Formula & Symmetry & Case & Functional & Remark & Result & observed \\
\hline
S1 Se2 Te1 Zr2 & Cm, #8 & -1% uniaxial strain along [010] & r2SCAN+D3(BJ) & - & cell parameter a 14.38 Å; lattice constant b 3.763 Å; cell length c 6.595 Å; calculated density 5.224 g/cm³; mean NN distance 2.656 Å; distance from zirconium to the closest atom in its first coordination shell 2.556 Å & - \\
CaY3Pt4Cd2 & C2 & - & r2SCAN+SOC & - & DOS within ~0.4 eV of E$_F$ 0.521 states/eV per atom & - \\
BaMnSn & P4/nmm & - & DFT-PBEsol & - & B$_0$ 34 GPa & - \\
As1 La1 Pt1 & I4$_1$md, #109 & +3% biaxial strain in the (110) plane & SevenNet-0 (machine-learned potential) & without LO-TO splitting & highest optical phonon frequency at Γ 166 cm-1 & - \\
C1 Ga2 S1 & I$\bar{4}$2d, #122 & -2.4% biaxial strain in the (100) plane & DFT-HSE06 & - & computed band gap E$_g$ 2.33 eV & - \\
Al1 As3 In3 P1 & P3m1, #156 & - & revTPSS & - & computed minimum vertical band gap 0.373 eV & - \\
Ge5 S2 Te3 & Cm, #8 & - & DFT (LDA) & - & computed minimum vertical band gap 0.724 eV & - \\
Be1 S2 Zn1 & Pmc2$_1$, #26 & - & GLLB-SC & - & CBM effective mass 0.40 m_e & - \\
Li3 Na1 O6 Sn2 & P1, #1 & - & DFT (LDA) & doubtful: the cell and its end members may not have kept one structure & mixing enthalpy with respect to C2/c Na$_2$SnO$_3$ and C2/c Li$_2$SnO$_3$ 16.83 meV per atom & - \\
Ba1 I1 Lu1 O6 & P312, #149 & +1% biaxial strain in the (0001) plane & BLYP & - & energy difference ΔE with respect to the unstrained lattice 1.956 meV per atom; avg. in-plane stress (+ = tension) 1.718 GPa & - \\
Pb3 Pt1 Se1 Te3 & R3m, #160 & - & r2SCAN+rVV10 & - & DOS within ~0.2 eV of E$_F$ 0.428 states/eV per atom & - \\
Cd3 Ga1 In2 S3 Sb3 & Cm, #8 & - & DFT-r2SCAN & - & heat of formation -0.48 eV atom⁻¹ & - \\
K2NiF4-type barium orthostannate & - & +2% uniaxial strain along [110] & DFT-PBEsol & - & volume 16.4 Å^3/atom & unstrained Ba2SnO4 (I4/mmm): volume 16.17 Å³/atom (diffraction) \\
Mg2 O7 Ta2 & Fd$\bar{3}$m, #227 & - & DFT-r2SCAN & - & heat of formation -2.92 eV atom⁻¹ & - \\
Cu1 Ta1 & Pmmn, #59 & - & DFT-PBEsol & - & B$_0$ 193 GPa & - \\
Mg2MoO5 & Cmcm & - & DFT-r2SCAN & - & heat of formation -2.51 eV atom⁻¹ & - \\